Calculated properties

DFT-HSE06 predicts that In3GaAl6As6Sb4 in C2, no. 5 has a calculated direct gap E_g,dir of 1.385 eV.

PET-OMat-S (machine-learned potential) gives Co3Sn2Sb in P4/mmm, no. 123 a V/N of 16.0 Å^3/atom.

PBEsol+U predicts that Rb2MnCl6 in Fm-3m, no. 225 (moments aligned in the same direction) has a largest on-site spin moment of 3.524 μ_B.

DFT-r2SCAN gives Fe5Pd6Ge in Immm a formation enthalpy of -0.16 eV atom⁻¹.

BEEF-vdW gives Au7Cu in I4/mmm, no. 139 a V/N of 17.9 Å^3/atom.

MGGAC predicts that RuNi2Cu5 in C2/m, no. 12 has a spin polarization near E_F of -32.87 % and a largest on-site spin moment of 1.699 μ_B.

SOGGA predicts that GeSiC in Ima2, no. 46 (at 9 GPa) has a D(E) averaged from about 0.2 eV below to about 0.2 eV above E_F of 0.305 states/eV per atom.

sX-LDA predicts that HRhS2 in Pmn21, no. 31 (biaxially strained by -0.8% in the (010) plane) has a calculated direct gap E_g,dir of 1.557 eV.

DFT-r2SCAN gives NiMo5Ir2 in P-4m2, no. 115 (with the lattice vectors of TiMo5Ir2) a D(E) averaged from about 0.2 eV below to about 0.2 eV above E_F of 1.006 states/eV per atom.

DFT (LDA) gives W3SnSe8 in P-6m2, no. 187 (remark: doubtful: it includes the strain energy of another functional's geometry) a formation enthalpy of -0.40 eV atom⁻¹.

DFT-HSE06 predicts that CsBiSSe in R3m, no. 160 (biaxially strained by +0.8% in the (0001) plane) has a lattice constant a of 4.292 Å, a lattice parameter c of 24.53 Å, a density of 5.765 g/cm3, a mean NN distance of 3.054 Å, a shortest Cs–neighbor distance in the first coordination shell of 3.480 Å and a maximum first-shell Cs–neighbour separation r_max of 3.614 Å.

SOGGA11 predicts that WTl2OF5 in I4mm has a calculated E_g of 0.00 eV.

DFT-HSE06 predicts that CsBr3 in R-3m, no. 166 has a lattice constant a of 5.999 Å, a lattice parameter c of 23.10 Å, a density of 2.578 g/cm3 and a mean NN distance of 2.829 Å.

EAM (force field) gives Pt2Cu4Al in C2/m, no. 12 (remark: doubtful: it relaxed to a cell whose proportions differ from the given one's by over 8%) a V/N of 12.8 Å^3/atom.

DFT-PBEsol gives Ru2IrCo3Ni2 in Pmmm, no. 47 (+1.5% biaxial strain in (001), no Poisson relaxation) a calculated E_g of 0.00 eV.

DFT-r2SCAN gives Pb2FeTaO6 in Pmm2, no. 25 (remark: not the ground state) a maximum first-shell Pb–neighbour separation r_max of 3.217 Å.

DFT-PBEsol gives Ge3Sn4 in R3c, no. 161 a formation enthalpy of 0.13 eV atom⁻¹.

mBJ predicts that ZrSnSi2O8 in I-4 (-3% biaxial strain in the (001) plane) (remark: doubtful) has a hole effective mass m_h* harmonically averaged over directions of 2.124 m_0.

PBEsol+DMFT predicts that NbMoTi6 in P4/mmm, no. 123 has a maximum dynamically screened moment of a d shell in the paramagnetic state of 0.277 μ_B, a max. instantaneous d moment of 1.776 μ_B and a quasiparticle mass renormalization of 1.236.

PBEsol+SOC gives perovskite SrFeO3 (two-up, one-down spin sequence) a calculated E_g of 0.00 eV. As measured, SrFeO3 (Pm-3m) has a band gap of 0.0 eV (film, ellipsometry).

WC gives NaCl-type GaN a formation enthalpy of -0.14 eV atom⁻¹. As measured, GaN (P63mc) has a formation enthalpy of -100 kJ/mol, or -0.54 eV/atom.

SevenNet-0 (machine-learned potential) predicts that InHOSe in P21/m, no. 11 has a formation enthalpy of -0.98 eV atom⁻¹.

PET-OMat-S (machine-learned potential) predicts that Co6BSn2 in P-62m, no. 189 has a bulk modulus K of 144 GPa.

DFT-r2SCAN gives NaNbO3 in Pm-3m a V/N of 12.3 Å^3/atom. In the lab, it shows a volume of 12.24 Å³/atom (diffraction).

PET-OMat-S (machine-learned potential) gives Cr3Ir13 in Amm2, no. 38 a formation enthalpy of -0.11 eV atom⁻¹.

r²SCAN+D3(BJ) gives C2HgN2 in I-42d, no. 122 (+3% [110]/[001] shear strain) a CBM effective mass of 1.24 m_0.

DFT-r2SCAN predicts that Rh2Pd3 in R-3m, no. 166 (uniaxial strain ε = +1.6% along [1-100]) has a mean strain normal to the load axis of -0.513 %.

DFT-PBEsol predicts that FeCo2Rh in Pnma, no. 62 has a density of 9.995 g/cm3, a mean NN distance of 2.477 Å, a lattice constant a of 4.441 Å, a b-axis lattice constant of 4.107 Å, a lattice parameter c of 10.08 Å and a d_min(Rh–any atom) of 2.499 Å.

DFT-r2SCAN predicts that Mn3CoAl4 in P4/mmm has a lattice constant a of 2.760 Å, a lattice parameter c of 13.53 Å, a density of 5.345 g/cm3 and a mean NN distance of 2.557 Å.

evGW@r²SCAN predicts that C4H6N2Te2Ge in Pmmn, no. 59 (at 1 GPa) has a calculated E_g of 5.39 eV.

DFT-r2SCAN predicts that Ta7Ni in Im-3m (+1.5% biaxial strain in the (110) plane) has a D(E) averaged from about 0.2 eV below to about 0.2 eV above E_F of 1.001 states/eV per atom, a strain-induced change in total energy of 5.048 meV per atom and a mean biaxial stress (tension positive) of 3.173 GPa.

PBEsol+DMFT predicts that Co4IrAl5 in P4/mmm, no. 123 has a maximum dynamically screened moment of a d shell in the paramagnetic state of 0.185 μ_B, a max. instantaneous d moment of 1.333 μ_B and a quasiparticle mass renormalization of 1.444.